First-principles data

| Crystal | Symmetry | System | Method | Remark | Result | observed |
|---|---|---|---|---|---|---|
| monoclinic AgAsCu2S4 | C2 | - | WC | - | N(E) within ~0.4 eV of EF 0.208 states/eV per atom | - |
| rhombohedral Cr2GeSe6V | R3 | - | r²SCAN | - | N(E) within ~0.4 eV of EF 0.332 states/eV per atom; spin polarization ratio near the Fermi energy 38.03 %; max. atomic spin moment ms 3.050 μB | - |
| monoclinic AgCu8In3 | Cm | neutral In vacancy (V_In) (next to 1 Ag, 12 Cu and 3 In), 36-atom simulation cell | HSE06 | - | N(E) within ~0.4 eV of EF 0.289 states/eV per atom | - |
| 2H-AgNiO2 | P63/mmc | - | r2SCAN+rVV10 | doubtful: the cell's symmetry or starting geometry may have kept it from a lower structure | N(E) within ~0.4 eV of EF 0.397 states/eV per atom; max. atomic spin moment ms 1.002 μB | AgNiO2 (2H hexagonal, charge-ordered sqrt3 x sqrt3 cell, P6322): ordered moment = 1.522 μB (for Ni, 4 K, neutron powder diffraction) |
| monoclinic Al2Au4Sr3 | C2/m | neutral native Sr interstitial (Sr_i), 27-atom simulation cell | PBEsol | - | N(E) within ~0.4 eV of EF 0.535 states/eV per atom | - |
| S2V3 | - | Ti-for-vanadium substitution (Ti_V) (13-fold site) in a sheet, dopant: Ti, 16.7% | HSE06 | - | N(E) within ~0.4 eV of EF 0.470 states/eV per atom | - |
| cubic Co | Fm-3m | substitutional Sb (Sb_Co), 1-in-27 replacement | LDA | - | N(E) within ~0.4 eV of EF 1.276 states/eV per atom; spin polarization ratio near the Fermi energy -52.77 %; cell spin magnetic moment 39.37 μB; max. atomic spin moment ms 1.627 μB | - |
| tetragonal AgCu6Pt | P4/mmm | neutral Ag vacancy (V_Ag), 32-atom simulation cell | PBEsol | - | N(E) within ~0.4 eV of EF 0.325 states/eV per atom | - |
| TaNbMoP3 | Cm | neutral Mo-on-Ta antisite, 36-atom cell | OFR2 | - | N(E) within ~0.4 eV of EF 0.416 states/eV per atom | - |
| tetragonal BiIn | P4/nmm | S-for-Bi substitution (S_Bi), 1-in-16 replacement | TM | - | N(E) within ~0.4 eV of EF 0.342 states/eV per atom | - |
| trigonal Al4La3Si6 | P-3m1 | Ba-for-La substitution (Ba_La) (6-fold site), 1-in-12 replacement | r²SCAN | - | N(E) within ~0.4 eV of EF 0.312 states/eV per atom | - |
| rhombohedral As8AuPt3 | R-3 | neutral As vacancy (V_As) (next to 1 As, 1 Au and 2 Pt), 24-atom simulation cell | LDA | - | N(E) within ~0.4 eV of EF 0.281 states/eV per atom | - |
| monoclinic CGe6Si5 | Pm | P-for-Si substitution (P_Si) (site 2 of 5), 1-in-10 replacement | r²SCAN | - | N(E) within ~0.4 eV of EF 0.141 states/eV per atom | - |
| tetragonal Pt6RhRu | P4/mmm | neutral Ru vacancy (V_Ru), 32-atom simulation cell | r2SCAN+SOC | - | N(E) within ~0.4 eV of EF 1.375 states/eV per atom | - |
| triclinic As3Ga8Sb5 | P1 | neutral As vacancy (V_As) (site 1 of 3), 32-atom simulation cell | HSE12 | - | N(E) within ~0.4 eV of EF 0.077 states/eV per atom | - |
| cubic B6Y | Pm-3m | Sb-for-Y substitution (Sb_Y), 1-in-8 replacement | r2SCAN-L | - | N(E) within ~0.4 eV of EF 0.201 states/eV per atom | - |